According to PBEsol, Sn3Ge5 (space group Cm) (under +4.5% shear between [010] and [100]) has an electronic density of states near the Fermi level (within about 0.2 eV) of 0.159 states/eV per atom.
According to PET-MAD-S 1.6 (machine-learned potential), LaYSb2 (space group P4/mmm) has a lowest q = 0 optical phonon frequency ν_opt (minus sign if imaginary) of 51.23 cm⁻¹.
According to GW (G₀W₀@PBE), MgZnTe2 (space group P-4m2) has a calculated smallest direct gap of 2.345 eV.
According to optB86b-vdW, Al2NP (space group P3m1) has a V/N of 15.1 Å³ per atom.
According to LDA, spinel copper thiochromite has an electronic density of states near the Fermi level (within about 0.4 eV) of 0.469 states/eV per atom, a spin polarization near E_F of 76.23 % and a max. atomic spin moment m_s of 2.438 μB.
At the PBEsol level, BiCuSeO (space group P4/nmm) (under 7.5 GPa) shows a V/N of 15.7 Å³ per atom.
According to HSE06@PBE, cubic LAO (space group Pm-3m) (+1.6% axial strain along [111] at fixed cross-section) has a calculated smallest direct gap of 5.274 eV. Measurements on unstrained LaAlO3 (R-3c) find a band gap of 5.6 eV (single crystal, optical measurement).
According to PBE, TiNbN2 (space group P2/m) has an electronic density of states near the Fermi level (within about 0.4 eV) of 0.444 states/eV per atom.